First-principles data

Ti3Fe2Rh3Sn3 in Imm2 by r2SCAN -> maximum local moment m_max 2.39 μB, J_s 0.00 T, abs(P(E_F)) 0.00 %, E(lowest non-FM order) − E(FM) -128 meV per magnetic atom
GeNbO in C2 by r2SCAN -> volume per atom 14.0 Å3/atom
La2NiFeO6 in P21/c by r2SCAN+U -> maximum local moment m_max 3.73 μB, J_s 0.59 T, abs(P(E_F)) 100 %, E(lowest non-FM order) − E(FM) 12 meV per magnetic atom
CuBi in P2_1/c by LDA -> heat of formation 0.05 eV/atom
In2SnO5 in Pnma by r2SCAN+rVV10 -> heat of formation -1.85 eV/atom
FeOsO4 in P2/c by r2SCAN+U -> bulk modulus 215 GPa
Zr2Ir3Pt3(001) surface in Pmmm by r2SCAN -> surface energy 2.59 J/m2
wulfenite (lead molybdate) in I4_1/a by r2SCAN -> bulk modulus 76 GPa; vs measured: bulk modulus = 71 GPa
Nb3Mn5Al2 in I4/m by r2SCAN -> density 6.66 g/cm³, energy relative to the most stable decomposition products 50 meV per atom, cohesive energy E_c 4.42 eV/atom, N(E_F) 0.70 per eV per atom
Nb2Mn3Be(21-31) surface in R-3m, treated as non-magnetic by PBEsol -> surface energy 3.30 J/m2
Ga2SnO3 in P-1 by r2SCAN+rVV10 -> density 6.38 g/cm³, energy relative to the most stable decomposition products 53 meV per atom, cohesive energy E_c 4.75 eV/atom, N(E_F) 0.08 per eV per atom
LuB3O6 in Pca2_1 by DD-r2SCANH with spin-orbit coupling -> computed bandgap energy 8.83 eV
LiMgGaAlPbBi in P3 by r2SCAN -> volume per atom 24.5 Å3/atom
MnCoGe in P6_3mc by r2SCAN -> density 8.05 g/cm³, cohesive energy E_c 4.12 eV/atom, N(E_F) 0.295 per eV per atom
Ag2InAlO4 in C2/c by r2SCAN -> density 6.87 g/cm³, energy relative to the most stable decomposition products 36 meV per atom, cohesive energy E_c 4.56 eV/atom
Ge3MoSe6 in P-1 by r2SCAN+rVV10 -> density 5.23 g/cm³, energy relative to the most stable decomposition products 22 meV per atom, cohesive energy E_c 3.83 eV/atom
zeta-vanadium pentoxide by HSE06 -> computed minimum direct band gap 3.24 eV; vs measured: V2O5 (Pmmn): smallest direct gap = 2.3 eV (powder, diffuse reflectance)
Fe2(S2)(SO4)2·22H2O in P-1 by r2SCAN+rVV10 -> bulk modulus 23 GPa
Fe3N3H2 in P1 by r2SCAN -> computed minimum direct band gap 0.37 eV
FeBeSi(211) surface in I4mm, treated as non-magnetic by r2SCAN (remark: may be polar) -> surface energy 2.69 J/m2
CuTiTaO5 in P21 by r2SCAN -> G 34.3 GPa, E-modulus 87.9 GPa
YMoO3 in Pnma by r2SCAN+U -> G 71 GPa, E-modulus 190 GPa
LaCu3AlReTc2O12 in P-1 by r2SCAN+U -> heat of formation -1.94 eV/atom
Ti2O3(SO4) in C2/m by r2SCAN+rVV10 -> density 3.34 g/cm³, energy relative to the most stable decomposition products 29 meV per atom, cohesive energy E_c 5.86 eV/atom